Simulation summary

DFT-PBEsol run on In4AlPAs4 (Cm), biaxially strained by -3% in the (010) plane finished: mean atomic volume = 25.5 Å³ per atom
DFT (r2SCAN) run on InAlB2N4 (Pm), +3% biaxial strain in the (010) plane finished: strain energy = 24.83 meV/atom, half-trace of the in-plane stress tensor (compression negative) = 12.51 GPa
DFT-PBE run on Mn5CuSe6 (R-3) (remark: not the ground state) finished: D(E) averaged from about 0.4 eV below to about 0.4 eV above E_F = 0.633 states/eV per atom, spin polarization near the Fermi level = 11.92 %, maximum local spin moment = 3.953 Bohr magnetons
PET-MAD-S 1.6+D3(BJ) (machine-learned potential) run on PbSiO4 (I-4m2) finished: mean atomic volume = 12.0 Å³ per atom
SevenNet-0 (machine-learned potential) run on GaAl2AsSb2 (P3m1), biaxially strained by -0.75% in the (0001) plane finished: mean atomic volume = 27.5 Å³ per atom
DFT (LDA) run on α-Ga, +2% uniaxial strain parallel to [010] (remark: without LO-TO splitting) finished: ω_max(Γ) = 241 cm⁻¹; vs lab value: unstrained Ga (Cmce): highest zone-centre phonon 246 cm⁻¹ (Raman scattering)
rVV10 run on Ge2CdZnO4 (Cm) finished: calculated lowest direct band-gap energy E_dir = 1.367 eV
optB86b-vdW run on SnZnSe2 (R3m) finished: mean atomic volume = 27.5 Å³ per atom
DFT-PBE run on ZrO2 (P42/nmc), biaxially strained by +1.5% in the (001) plane (remark: without LO-TO splitting) finished: ω_max(Γ) = 606 cm⁻¹; vs lab value: unstrained ZrO2 (tetragonal, P42/nmc): highest zone-centre phonon 648 cm⁻¹ (powder, Raman spectroscopy)
PBE+D3(BJ) run on ordered HfS0.5Se1.5 (P3m1), biaxially strained by -1% in the (0001) plane finished: mean atomic volume = 23.3 Å³ per atom
r2SCAN+rVV10 run on rocksalt RbCl (Fm-3m) finished: G_VRH = 8.70 GPa, modulus of elasticity (Hill average) = 22.69 GPa, elastic modulus C11 = 47.32 GPa, elastic modulus C12 = 5.23 GPa, elastic modulus C44 = 4.35 GPa; vs lab value: shear modulus 7.5 GPa (cubic, 293 K, polycrystal average from single-crystal data), Young's modulus 19.73 GPa (NaCl structure, polycrystal, 298 K, Voigt-Reuss-Hill average of single-crystal constants, from single-crystal elastic constants), C11 36.24 GPa (cubic, single crystal, 300 K), C12 6.15 GPa (NaCl structure, single crystal, 298 K, adiabatic, ultrasonic), C44 4.7 GPa (295 K)
vdW-DF-cx run on Sr2CaWO6 (Fm-3m), at 2 GPa finished: calculated lowest direct band-gap energy E_dir = 2.826 eV; vs lab value: Sr2CaWO6 (P21/c) at ambient pressure: optical gap 3.6 eV (at room temperature, from the onset of optical absorption)
PET-MAD-S 1.6 (machine-learned potential) run on Ti2CN (P4/mmm), +1.6% uniaxial strain along [100] finished: mean atomic volume = 10.0 Å³ per atom
DFT-PBE run on B2 PdAl, +1% biaxial (110) strain at constant perpendicular cell length finished: lowest optical phonon frequency at Γ (imaginary shown as negative) = 204.9 cm⁻¹
hybrid DFT (HSE06) run on BaSrHf2S6 (P-6m2) finished: calculated band gap = 0.81 eV
DFT-PBEsol run on rhombohedral double perovskite Ba2BiTaO6, biaxially strained by -1.6% in the (0001) plane finished: average electron effective mass = 0.48 m₀
GLLB-SC run on KSrCO3F (P-6m2) finished: average electron effective mass = 0.65 m₀
DFT-PBE run on Ta2O5 (Cmmm), -2% uniaxial strain parallel to [010] finished: mean atomic volume = 14.0 Å³ per atom; vs lab value: unstrained Ta2O5 (Pmmm): volume 12.73 Å³/atom (diffraction)
DFT-PBEsol run on PdNi3GeSi3 (Pm) finished: D(E) averaged from about 0.2 eV below to about 0.2 eV above E_F = 0.335 states/eV per atom
GW (G₀W₀@PBE) run on NaAlH4 (I41/a), -1.5% biaxial strain in the (001) plane finished: calculated band gap = 7.03 eV
PBEsol0 run on Ba2ZrTiO6 (P4/mmm), +3% uniaxial strain along [001] finished: calculated lowest direct band-gap energy E_dir = 4.119 eV
HSE06@PBE run on ordered Ga0.5Al0.5N (P3m1), +0.5% uniaxial strain parallel to [1-100] finished: calculated band gap = 4.19 eV
DFT (r2SCAN) run on Sb2Se2Te, sheet (remark: doubtful) finished: CBM depth below vacuum = 4.26 eV
DFT-PBEsol run on Ni5AuZn6 (Pmmm), biaxially strained by +3% in the (100) plane finished: a-axis length = 3.227 Å, cell length b = 5.516 Å, c-axis length = 8.277 Å, volumetric mass density = 9.949 g/cm^3, mean nearest-neighbour (NN) spacing = 2.501 Å, minimum first-shell distance around Zn = 2.469 Å
DFT (r2SCAN) run on HfTaC2 (Pm), sheared by +1.5% between the [001] and [010] axes finished: D(E) averaged from about 0.4 eV below to about 0.4 eV above E_F = 0.235 states/eV per atom, strain energy = 1.966 meV/atom, shear stress = 3.598 GPa
rev-vdW-DF2 run on Ca2CuO2Cl2 (I4/mmm) finished: E_f = -2.27 eV per atom
SevenNet-0 (machine-learned potential) run on Na2NbSbO6 (R-3) finished: lowest optical phonon frequency at Γ (imaginary shown as negative) = 68.13 cm⁻¹
DFT-PBEsol run on InTe, sheet finished: calculated lowest direct band-gap energy E_dir = 1.697 eV
DFT-PBE run on BC2N (P2221), at 2 GPa (remark: without LO-TO splitting) finished: ω_max(Γ) = 1231 cm⁻¹
DFT-PBE run on CrB-type YSi (Cmcm) finished: D(E) averaged from about 0.2 eV below to about 0.2 eV above E_F = 0.537 states/eV per atom, Fermi velocity averaged over the Fermi surface = 4.284 10⁵ m/s
PET-OMat-S (machine-learned potential) run on Cs2PbSnBr6 (P4/mmm) finished: mean atomic volume = 42.3 Å³ per atom
DFT-PBE run on K2NiF4-type Ba2PbO4 finished: a-axis length = 4.392 Å, c-axis length = 13.42 Å, volumetric mass density = 7.000 g/cm^3, mean nearest-neighbour (NN) spacing = 2.305 Å, minimum first-shell distance around O = 2.186 Å, longest O–X distance (X = first-shell neighbor) = 2.196 Å; vs lab value: a = 4.305, c = 13.273 Å, density 7.34 g/cm³ (tetragonal)